Simulation summary

Pb6S3SeTe2 (P3m1); PET-OMat-S (machine-learned potential) (remark: doubtful: it relaxed to a cell whose proportions differ from the given one's by over 8%; without LO-TO splitting); top optical phonon 230 cm-1
CrNbS4 (P-6m2); DFT (LDA) (remark: doubtful); lowest optical phonon at the zone centre (negative if imaginary) 35.64 cm⁻¹
ilmenite-type MnO3Sn, +1.5% [1-100] uniaxial strain; PET-OMat-S (machine-learned potential); energy relative to the unstrained cell 1.463 meV/atom; uniaxial stress, positive in tension 2.531 GPa
TiMoN2 (P-3m1); DFT (LDA); energy of formation -1.40 eV/atom
BiCuF4 (Cmmm), external pressure of 12 GPa; DFT (LDA) (remark: doubtful); density of states within about 0.2 eV of the Fermi level 0.271 states/eV per atom
ordered Ge0.25Si0.75 (R3m), +1.5% biaxial strain in (0001), no Poisson relaxation; GFN1-xTB (tight binding) (remark: without LO-TO splitting); top optical phonon 413 cm-1; vs expt.: Ge0.25Si0.75 (diamond-type random alloy, Fd-3m): highest zone-centre phonon = 502 cm⁻¹ (film, 300 K, Raman scattering)
FeLiS2 (C2/m), +3% biaxial strain in (001), no Poisson relaxation; DFT-PBEsol; largest spin moment on one atom 0.977 μB; mean in-plane stress, positive in tension 6.674 GPa
Ga2PbTe4 (I-4m2); r2SCAN+SOC (remark: doubtful: it includes the strain energy of another functional's geometry); energy of formation -0.11 eV/atom
Al2Pb (Fm-3m); PW91 (remark: doubtful); density of states within about 0.2 eV of the Fermi level 0.256 states/eV per atom
ordered PtGe0.5Si0.5 (Pmc21), -1% (001) biaxial strain; DFT-PBE; energy relative to the unstrained cell 2.290 meV/atom; mean in-plane stress, positive in tension -2.191 GPa
TaN (P-62m), +3% biaxial strain in the (0001) plane; AM05 (remark: doubtful); density of states within about 0.2 eV of the Fermi level 0.104 states/eV per atom
N3PSn (Amm2); PET-OMat-S (machine-learned potential); lowest optical phonon at the zone centre (negative if imaginary) -48.29 cm⁻¹
AlCo2Ta (P4/mmm); MACE-MPA-0 (machine-learned potential) (remark: doubtful: it relaxed to a cell whose proportions differ from the given one's by over 8%); volume 13.0 Å³/atom
Mn6Sn6Y (P6/mmm), -1.2% [0001] uniaxial strain; WC; density of states within about 0.4 eV of the Fermi level 0.590 states/eV per atom; spin polarisation near the Fermi level -15.18 %; largest spin moment on one atom 2.320 μB; vs expt.: unstrained Mn6Sn6Y (P6/mmm): ordered moment = 2.15 μB (for Mn, roughly, at 2 K, by neutron diffraction)
NbS2 (P-3m1); PBE+D3(BJ); density of states within about 0.2 eV of the Fermi level 0.544 states/eV per atom; mean Fermi velocity 4.822 10⁵ m/s
PbSiSn2 (R3m); PET-OMAD-S (machine-learned potential); energy of formation 0.22 eV/atom
wurtzite Si0.5Ge0.5 (P63mc); DFT (LDA); shear modulus (Hill average) 59.22 GPa; Young's modulus (Hill average) 144.2 GPa; elastic constant C11 174.1 GPa; elastic constant C12 47.92 GPa; elastic constant C13 30.30 GPa
Al2GaN2P (P21); DFT-PBE; mean electron mass 0.23 m_e
epsilon-Ag3Sn (Pmmn), +4.5% biaxial strain in (010), no Poisson relaxation; DFT-PBE; density of states within about 0.2 eV of the Fermi level 0.295 states/eV per atom; mean in-plane stress, positive in tension 6.567 GPa
BiC2Nb (P63mc); vdW-DF-cx; density of states within about 0.2 eV of the Fermi level 0.192 states/eV per atom
Al2B3N4Sb (Cm), using the Al2B3N4As cell parameters; DFT-PBEsol (remark: doubtful); density of states within about 0.2 eV of the Fermi level 0.087 states/eV per atom
Co10Mo2Y (Immm); DFT-PBE; largest spin moment on one atom 1.630 μB
fluorite-type PtAl2 (Fm-3m), -1% biaxial strain in the (001) plane; RPBE (remark: without LO-TO splitting); top optical phonon 289 cm-1
MoO3Pb (Pm-3m), external pressure of 20 GPa; LAK; volume 12.2 Å³/atom
Hf2S8SnZr (I-42m); DFT-PBE (remark: doubtful: the cell is unstable against strain in DFT); elastic constant C11 151.5 GPa; elastic constant C12 90.69 GPa; elastic constant C13 49.96 GPa; elastic constant C33 146.4 GPa; elastic constant C44 -25.01 GPa
NiPtTe2 (R3m), +0.8% (0001) biaxial strain; DFT-PBEsol; lattice constant a 3.900 Å; lattice constant c 18.98 Å; density 10.14 g/cm³; mean distance to the nearest neighbour 2.537 Å; shortest distance from Pt to its first shell of neighbours 2.583 Å; longest distance from Pt to its first shell of neighbours 2.608 Å
Ag; AM05; mean Fermi velocity 14.11 10⁵ m/s
AlAs2Ga2Sb (Imm2), -0.75% [100] uniaxial strain; DFT-r2SCAN; longest distance from Ga to its first shell of neighbours 2.602 Å; mean transverse strain 0.171 %
ordered Mg0.4Cd0.6S0.2Te0.8 (Cm); PET-MAD-S 1.6 (machine-learned potential); energy of formation -0.85 eV/atom
Br4Sn (P21/c), +2.25% shear deformation between [010] and [001]; PET-MAD-S 1.6+D3(BJ) (machine-learned potential); energy relative to the unstrained cell 0.273 meV/atom; shear stress 0.111 GPa
ordered Ge0.5Si4.5C (P3m1), +1.5% (0001) biaxial strain; DFT-r2SCAN; density of states within about 0.4 eV of the Fermi level 0.062 states/eV per atom
ordered Ba0.5Ca0.5TiO3 (P-6m2); DFT-PBE; hole mass (harmonic mean over directions) 3.129 m_e